Simulation summary

| Formula | Space group | System | Functional | Remark | Computed energy band gap [eV] | observed |
|---|---|---|---|---|---|---|
| TiZnB | P-3m1 | - | r2SCAN+rVV10 | - | 0.0 | - |
| AsCa₂Cu₂Sb | Amm2 | - | hybrid DFT (HSE06) | doubtful | 0.4 | - |
| IrPS | P2₁3 | - | hybrid DFT (HSE06) | - | 2.7 | - |
| M-O₄TaY | - | uniaxial [100] strain of +2% | PBE0 | - | 6.6 | unstrained O4TaY (C2/c): optical gap = 5.0 eV (single crystal, absorption edge from Tauc plots of polarized transmittance) |
| Ga₇PSb₆ | I4̄m2 | in the Al₇PSb₆ lattice | hybrid DFT (HSE06) | - | 0.7 | - |
| CaSe₂Sn | P4/mmm | - | SCAN+rVV10 | - | 0.0 | - |
| Au₉NiPt₂ | C2/m | (001) biaxial strain, ε∥ = +3%, ε⊥ = 0 | hybrid DFT (HSE06) | - | 0.0 | - |
| AlCo₄Ga₂Ge | Pmmm | - | hybrid DFT (HSE06) | - | 0.0 | - |
| S₂Se₂SnW | Cm | - | hybrid DFT (HSE06) | - | 0.0 | - |
| GaInS₃ | P2₁/m | - | DFT (LDA) | - | 1.7 | GaInS3 (P61): band gap = 2.73 eV (imaging spectroscopic ellipsometry) |
| TaVNi6 | Cmmm | +2% uniaxial strain along [100] | DFT-PBEsol | - | 0.0 | - |
| BInSb₆Y₄ | Cm | - | HISS | - | 0.0 | - |
| arsenopyrite-type AsFeTe | - | uniaxial [010] strain of -2% | hybrid DFT (HSE06) | - | 1.7 | - |
| rock salt CdO | - | uniaxial [001] strain of -0.8% | DFT-PBEsol | - | 0.0 | unstrained CdO (Fm-3m): optical gap = 2.1 eV (mostly optical data, may exceed electronic gap) |
| AgAl₂V | P4/mmm | - | DFT-PBEsol | - | 0.0 | - |
| LaSe2 | Immm | - | hybrid DFT (HSE06) | - | 1.9 | LaSe2 (P21/c): band gap = 1.06 eV (film, optical transmission) |